hexagonal Gd5Bi3 [P63/mcm, #193] was studied in r²SCAN+rVV10, where its maximum local magnetic moment equals 7.54 μ_B, its Js equals 0.00 T, its modulus of the electron spin polarization P(EF) equals 0.00 % and its energy advantage of parallel spin alignment over the best alternative arrangement equals -17 meV per magnetic atom.

Within PBEsol+U+V, Ba2V3O9 [P21] (element: V) is found to have an average linear-response Hubbard U of 6.21 eV, a mean extended Hubbard parameter V for metal–ligand pairs (linear response) of 1.44 eV and a d-state share of the valence band edge calculated with PBEsol+U+V of 8 %.

monoclinic AgIrS2 [P21/m, #11] was studied in DFT-r2SCAN, where its incompressibility equals 109 GPa.

The (10-14) surface of rhombohedral Y2InSe [R-3m, #166] was studied in r²SCAN+rVV10, where its surface energy per unit area equals 0.90 J m⁻².

tetragonal Mg8Cd23ZnSe32 [P-42m, #111] was studied in HSEsol, where its computed band gap equals 1.95 eV.

Experiment gives CsCaF3 (Pm-3m) a bulk modulus of 50.9 GPa (from measured elastic constants). Within DFT-r2SCAN, perovskite caesium calcium fluoride is found to have an incompressibility of 55 GPa.

Within the study of a defect in DD-RSH-CAM (with r²SCAN's lattice and size correction), interstitial Ti in Sc2TiO5 [Cmc21] is found to have an EC − ED (DD-RSH-CAM) of 1.16 eV.

Within DFT-r2SCAN, the (0001) surface of trigonal CuFe8Ga7Te8O48 [P312, #149] (remark: may be polar) is found to have a surface energy per unit area of 1.91 J m⁻².